ordered Hf0.5Zr0.5Cl4 [P2] by PET-MAD-S 1.6+D3(BJ) (machine-learned potential) → V/N 27 Å³ per atom
scandium indium oxide (ScInO3) [R3c], -1% biaxial strain in the (10-10) plane by MACE-MPA-0 (machine-learned potential) → V/N 12 Å³ per atom
LiGaO2 [P41212] by PBEsol → mass per unit volume 4.027 g/cm3, mean nearest-neighbour distance 1.862 angstrom, unit cell dimension a 5.300 angstrom, unit-cell parameter c 6.379 angstrom, average distance from the Ga site to its 4 nearest neighbors 1.852 angstrom [experiment: LiGaO2 (orthorhombic, class 2mm, Pna21): density = 4.19 g/cm³]
Ta-Cu-Al compound TaCuAl2 [I4/mmm] by PBE (remark: without LO-TO splitting) → highest optical phonon frequency at Γ 334 cm^-1
CuAu-type copper indium diselenide, at 2 GPa by PBEsol0 → calculated E_g 0.8 eV [experiment: CuInSe2 (chalcopyrite, I-42d) at ambient pressure: band gap = 0.98 eV]
Co-Ti compound CoTi [Pm-3m] by optB86b-vdW → V/N 13 Å³ per atom
Pb2BiVO6 [Pmm2] by MACE-MPA-0 (machine-learned potential) (remark: without LO-TO splitting) → highest optical phonon frequency at Γ 904 cm^-1
ordered Ga0.5Al0.5N [P3m1], +2.25% biaxial strain in the (0001) plane by GW (G₀W₀@PBE) → calculated E_g 3.5 eV
neodymium monoxide [Fm-3m] by PET-OMat-S (machine-learned potential) (remark: without LO-TO splitting) → highest optical phonon frequency at Γ 349 cm^-1
ordered Sr0.5Ba0.5HfO3 [P4/mmm], -1.5% uniaxial strain along [110], other dimensions held by LDA → strain-induced change in total energy 3.506 meV atom⁻¹, uniaxial stress σ (positive in tension) -5.170 GPa
ordered Mg0.25Cd0.25Zn0.5S [P3m1], -3% uniaxial strain along [0001] by PET-OMAD-S (machine-learned potential) → V/N 21 Å³ per atom
cuprous bromide, 2D sheet by LDA → ionization potential (IP) 5.3 eV
ordered WS1.5Se0.5 [Cm] by PBE+D3(BJ) → unit cell dimension a 12.42 angstrom, cell parameter along the b axis 3.187 angstrom, unit-cell parameter c 5.515 angstrom, mass per unit volume 8.349 g/cm3, mean nearest-neighbour distance 2.427 angstrom, cell angle beta (conventional cell) 98.41 deg
Fe-Pt-Pd-Ni compound Fe2PtPdNi8 [Pm], -1.5% uniaxial strain along [001] by PBE → DOS within ~0.4 eV of E_F 1.085 states/eV per atom, spin polarization P close to the Fermi level -55.61 %, maximum spin magnetic moment on a single atom 2.947 Bohr magnetons, strain-induced change in total energy 1.559 meV atom⁻¹, uniaxial stress σ (positive in tension) -2.593 GPa
wurtzite aluminum nitride, +1% biaxial strain in the (0001) plane by PBE → total (electronic + ionic) dielectric constant 9 [experiment: unstrained AlN (wurtzite, P63mc): static permittivity = 8.5 (approximate)]
Mn-Co-Ni compound Mn3Co2Ni [P-3m1] by SevenNet-0 (machine-learned potential) → K_0 123 GPa
thallium pyrovanadate [P-3m1], +1% uniaxial strain along [1-100] by PBE → V/N 20 Å³ per atom [experiment: unstrained Tl4V2O7 (P-3m1): volume = 18.17 Å³/atom (293 K, diffraction)]
ordered In0.25Ga0.5Al0.25Sb [Cm], +1.5% uniaxial strain along [100] by MACE-MPA-0 (machine-learned potential) → V/N 32 Å³ per atom
Ruddlesden–Popper Nb2SrLi2O7 [I4/mmm], +2% biaxial strain in the (001) plane by PBE → conduction-band effective mass 0.44 mₑ
Ti-Ta-Al compound TiTaAl2 [P4/mmm] by PBEsol → V/N 16 Å³ per atom
sodium ferrite [R-3m], +1.6% uniaxial strain along [0001], other dimensions held by CHGNet 0.3.0 (machine-learned potential) → strain-induced change in total energy 0.989 meV atom⁻¹, uniaxial stress σ (positive in tension) 1.788 GPa
Mn-Fe-Co compound MnFe4Co2 [Fmm2], -0.8% biaxial strain in the (001) plane by MEAM (force field) → strain-induced change in total energy 1.614 meV atom⁻¹, mean in-plane normal stress in the tension-positive convention -2.830 GPa
Ni-Au-Ag-In compound NiAuAg6In4 [Cm], -1% biaxial strain in the (010) plane by LDA → DOS within ~0.4 eV of E_F 0.359 states/eV per atom
ordered In0.8Al0.2P [R3m], on the lattice of In4AlAs5 by PBEsol → m_h* (harmonic average over directions) 0.080 mₑ
Ti-Sn compound Ti3Sn [Fm-3m] by PBE → ΔE_f -0.2 eV/atom
MnFe2 [P-3m1], +0.75% biaxial strain in the (0001) plane by PBE → V/N 11 Å³ per atom
Fe-Co-Ni compound FeCoNi [I4mm] by LDA → magnetic moment 1.6 μB per atom [experiment: Fe0.333Co0.333Ni0.333 (alloy, Fm-3m): saturation moment per atom = 1.702 μB (5 K, SQUID magnetometry)]
tungsten(VI) oxide [P-421m], +2.4% biaxial strain in the (001) plane, other dimensions held by PBE (remark: doubtful) → m_h* (harmonic average over directions) 2.013 mₑ
beta-germanium(IV) nitride [P63/m], started as P63/m by HSE06@PBE → calculated E_g 3.4 eV
rubidium sodium selenide (RbNaSe) [F-43m] by r2SCAN → lowest optical-branch frequency at the BZ center (negative for an imaginary mode) 101.6 cm^-1, ⟨ε_∞⟩ 3.365
B2 ZrRu [Pm-3m], -2.4% biaxial strain in the (001) plane by r2SCAN → V/N 17 Å³ per atom [experiment: unstrained ZrRu (Pm-3m): volume = 17.21 Å³/atom (diffraction)]
hafnium titanium nitride (Hf2TiN3) [C2/m], -3% uniaxial strain along [001] by PBEsol → DOS within ~0.4 eV of E_F 0.332 states/eV per atom, strain-induced change in total energy 12.86 meV atom⁻¹, uniaxial stress σ (positive in tension) -12.84 GPa